formula  space group  case  method  computed direct band gap [eV]  experimental value
Zn3MgO4  P3m1, No. 156  -  GGA-PBE  1.238  Zn3MgO4 (alloy, P63mc): band gap 3.83 eV (film, optical absorption)
Mg3ZnO4  Imm2  -2% uniaxial strain along [100]  HSE06@PBE  4.312  -
rutile-type silica  -  at 4 GPa  GW (G₀W₀@PBE)  8.105  SiO2 (P42/mnm) at ambient pressure: optical gap 8.75 eV (single crystal, 290 K, optical absorption threshold)
GaSbSe2Te  -  ultrathin sheet, +1.5% biaxial strain in its plane  HSE06@PBE  1.203  -
1T-tin diselenide  P-3m1, No. 164  +1.5% uniaxial strain along [1-100], other dimensions held  B3PW91  1.703  unstrained SnSe2 (CdI2 type (C6), P-3m1): smallest direct gap 1.62 eV (direct transition, optical absorption)
Pb4SeTe3  C2/m, No. 12  -  HSE06@PBE  1.008  -
InScO3  Cm, No. 8  -  GGA-PBEsol  2.373  -
InCuCs2Br6  I4/mmm, No. 139  -0.75% biaxial strain in the (110) plane  PBE+D3  0.993  -
GaInSSe  R3m, No. 160  +3% uniaxial strain along [11-20]  GW (G₀W₀@PBEsol)  1.397  -
Hf2BiKO6  Pmm2, No. 25  +3% uniaxial strain along [010], other dimensions held  SCAN  3.583  -
Zn5CdS3Se3  Cm, No. 8  -1.5% biaxial strain in the (001) plane, other dimensions held  GGA-PBEsol  1.451  -
Ga3Al3P4As2  Pmm2  +1% uniaxial strain along [010]  HSE06@PBE  2.100  -
wurtzite magnesium oxide  P63mc, No. 186  -  GGA-PBEsol  3.297  MgO (rock-salt, Fm-3m): band gap 7.8 eV (approximate)
ZrPbSc2O6  Pmn21, No. 31  -  r2SCAN+rVV10  3.455  -
Mg6S3Se2Te  P3m1, No. 156  -  HSE03  2.010  -
scheelite-type NaO4I  I41/a, No. 88  +1.5% biaxial strain in the (001) plane  GLLB-SC  4.619  -